Simulation summary

Cd3ZnSe4 [I-42m, No. 121] | PET-OMAD-S (machine-learned potential) | lowest zone-center optical phonon frequency (negative if imaginary): 46.31 cm^-1
TaNbW8Mo2 [P-1, No. 2] | PBEsol | incompressibility: 294 GPa
Mg2Zn5STe6 [R3m, No. 160] | PBEsol | calculated E_gap: 0.50 eV
Ca2SiO4 (dicalcium silicate) [Fddd, No. 70] | HSE06 | ΔE_f: -3.15 eV atom⁻¹ [experimental value: Ca2SiO4 (P21/c): formation enthalpy = -2308 kJ/mol (powder, 298 K, high-temperature oxide melt solution calorimetry)]